{"formula": "Ga₃InAs₄", "sg": "P3m1", "xc": "GFN1-xTB (tight binding)", "volume [Å³/atom]": 24.3}
{"formula": "orthorhombic PtSi", "case": "+3% equibiaxial strain in (001)", "xc": "DFT-PBE", "longest distance from Si to its first shell of neighbours [Å]": 2.958, "strain normal to the (001) plane [%]": -2.634}
{"formula": "AlIn₂ScO₆", "sg": "R3", "xc": "MACE-MPA-0 (machine-learned potential)", "elastic constant C44 [GPa]": 78.71}
{"formula": "AlCuTe₂", "sg": "P3m1", "case": "-1% equibiaxial strain in (0001)", "xc": "DFT (LDA)", "volume [Å³/atom]": 25.8}
{"formula": "half-Heusler PtMnSb", "measured": "saturation moment per atom = 1.373 μB (half-Heusler, MgAgAs-type C1b, single crystal, 2 K, SQUID-VSM magnetometry)", "xc": "DFT-PBE", "net magnetic moment [μB/atom]": 1.34}
{"formula": "Sn₈Ru₈OsMn₇", "sg": "I4/mmm", "xc": "DFT-PBE", "volume [Å³/atom]": 18.0}
{"formula": "Na2PtGeO4", "sg": "P-3m1", "case": "on the lattice of Na2NiGeO4", "xc": "DFT-PBE", "density of states within about 0.2 eV of the Fermi level [states/eV per atom]": 0.442}
{"formula": "A15 Nb3Ge", "sg": "Pm-3n", "case": "+2% biaxial strain in the (110) plane, other dimensions held", "xc": "DFT (LDA)", "density of states within about 0.2 eV of the Fermi level [states/eV per atom]": 1.272, "energy relative to the unstrained cell [meV/atom]": 15.19, "mean in-plane stress, positive in tension [GPa]": 7.783}
{"formula": "AuBr", "sg": "F-43m", "measured": "AuBr (phase not stated): density = 7.9 g/cm³", "xc": "DFT-PBEsol", "density [g/cm³]": 7.983, "mean distance to the nearest neighbour [Å]": 2.654, "lattice constant a [Å]": 6.130, "mean distance from the Au site to its 4 nearest neighbours [Å]": 2.654}
{"formula": "GaAlNa", "sg": "P4/nmm", "xc": "PW91", "remark": "doubtful", "density of states within about 0.2 eV of the Fermi level [states/eV per atom]": 0.380}
{"formula": "rhombohedral GeSe", "measured": "GeSe (Pnma): formation enthalpy = -50.3 kJ/mol, or -0.26066 eV/atom (298.15 K)", "xc": "r2SCAN+rVV10", "remark": "doubtful: it includes the strain energy of another functional's geometry", "formation energy [eV/atom]": -0.19}
{"formula": "Pd₄Se", "sg": "P-42₁c", "case": "+1% (001) biaxial strain, out-of-plane dimension fixed", "xc": "DFT-r2SCAN", "mean distance to the nearest neighbour [Å]": 2.490, "shortest distance from Pd to its first shell of neighbours [Å]": 2.490, "longest distance from Pd to its first shell of neighbours [Å]": 3.179}
{"formula": "CdIn2Se4", "sg": "Ama2", "xc": "MACE-MPA-0 (machine-learned potential)", "volume [Å³/atom]": 30.6}
{"formula": "Hg₂SeTe", "sg": "P-4m2", "case": "[001] axis strained uniaxially by -1.5%", "xc": "MACE-MPA-0 (machine-learned potential)", "lowest optical phonon at the zone centre (negative if imaginary) [cm⁻¹]": 20.26}
{"formula": "PbCdLi₂", "sg": "Fm-3m", "measured": "volume = 18.71 Å³/atom (diffraction)", "xc": "DFT-r2SCAN", "volume [Å³/atom]": 19.7}
{"formula": "AlGaP₂", "sg": "Pmn2₁", "xc": "r2SCAN+D4", "bulk modulus [GPa]": 91}